Simulation summary

r2SCAN+rVV10 gives KNa₂Li₂Bi₄ (I4/mmm, #139) a spectral bandwidth of optical hyperbolicity of 2.31 eV, a chroma C* of 8, a L* of 88, an a* value of -3, a colour coordinate b* of 7 and a minimum ħω_p over polarizations of 0.88 eV.

r2SCAN predicts that Li₂Sb (P6̄2m, #189) has a net magnetic moment μ of 0.00 Bohr magnetons per atom.

r2SCAN gives Na₂ZnGeS₄ (I4̄, #82) a theoretical density of 2.85 g/cm^3, a formation energy with respect to competing phases of 11 meV atom⁻¹ and an atomisation energy per atom of 3.40 eV/atom.

PBEsol gives Os₂Pd₂Be₃ (I4/mmm, #139) a logarithmic average phonon frequency ω_log of 22.5 meV and a twice the first moment of the Eliashberg function α²F(ω) of 265 meV².

r2SCAN predicts that CuAl2-type Mo₂B has an enthalpy of formation of -0.33 eV/atom. In the lab, it shows a formation enthalpy of -25.5 kcal/mol, or -0.369 eV/atom (298 K).

r2SCAN+rVV10 gives ThTeSe (Pnma, #62) a theoretical density of 8.66 g/cm^3, a formation energy with respect to competing phases of -86 meV atom⁻¹ and an atomisation energy per atom of 5.67 eV/atom.

PBE0 predicts that RaC₄O₄ (I4₁/a, #88) has a PBE0 band gap of 4.84 eV.

r2SCAN predicts that orthorhombic PbHfO₃ (Pbam, #55) has a m_e* of 0.37 m0.

r2SCAN predicts that WC-type TaN has a maximum zone-center phonon frequency without the nonanalytic correction of 548 cm-1, a lowest optic-mode frequency ω_opt,min of 530 cm-1 and a phonon ω_rms of 379 cm-1.

r2SCAN predicts that RbK₂Li(SO₄)₂ (P3̄m1, #164) has a theoretical density of 3.05 g/cm^3, a formation energy with respect to competing phases of 22 meV atom⁻¹ and an atomisation energy per atom of 4.36 eV/atom.

BEEF-vdW against the same structure gives CaRh2P2 (I4/mmm) (compare: structure) a BEEF-vdW energy relative to the lower-energy structure reported in its trial of 12 meV atom⁻¹.

r2SCAN+rVV10 gives NaB₃O₅ (Pnma, #62) a computed direct gap E_g^dir of 5.54 eV.

r2SCAN+rVV10 predicts that RbTlCl₂ (Fm3̄m, #225) has a net magnetic moment μ of 0.00 Bohr magnetons per atom.

r2SCAN gives BiO(HCO₂) (Cmme, #67) (remark: without LO-TO splitting) an ω_max(Γ) of 2993 cm-1.

a learned potential (on structures that it relaxed and DFT didn't) gives NaLiCl₂ (P4/mmm, #123) (ion: Li, by: vacancy, directions: 1) an E_m for Li vacancy migration (ML potential) of 0.24 eV.

r2SCAN predicts that CsAuSe₂ (P4/mbm, #127) has a computed direct gap E_g^dir of 1.47 eV.

PBEsol predicts that KC₈ (P6/mmm, #191) has a net magnetic moment μ of 0.00 Bohr magnetons per atom.

r2SCAN gives HgCd(SeCN)₄ (I4̄, #82) a low-frequency dielectric constant of 6.1.

time-dependent LDA gives ScMo₃B₄ (Amm2, #38) a main peak position of the TDDFT energy-loss function of 23.6 eV.

r2SCAN+rVV10 gives Rb2KH2(BH4) (P3m1) an enthalpy of formation of -0.37 eV/atom.

r2SCAN+rVV10 gives MoO2Cl2·H2O (Pmn21) a theoretical density of 3.00 g/cm^3, a formation energy with respect to competing phases of -5 meV atom⁻¹ and an atomisation energy per atom of 4.18 eV/atom.

r2SCAN gives LiIr (R3m) a mean atomic volume of 13.2 Å3/atom. Measurements on LiIr (P-6m2) find a volume of 13.36 Å³/atom (diffraction).

HSE06 gives LuHSe (P-6m2) a computed VBM–CBM gap of 2.16 eV.

r2SCAN predicts that TaON (I4₁md, #109) (remark: without LO-TO splitting) has an ω_max(Γ) of 793 cm-1. Measurements on TaON (P21/c) find a highest zone-centre phonon of 835 cm⁻¹ (powder, Raman at ambient conditions).